tetragonal Cu₂MgO₃ (P4mm), under 3 GPa pressure; LDA; computed band-gap energy 0.00 eV; vs measured: Cu2MgO3 (Pmmn) at ambient pressure: band gap 1.0 eV
α-lithium aluminate (R-3m); revPBE; computed band-gap energy 6.48 eV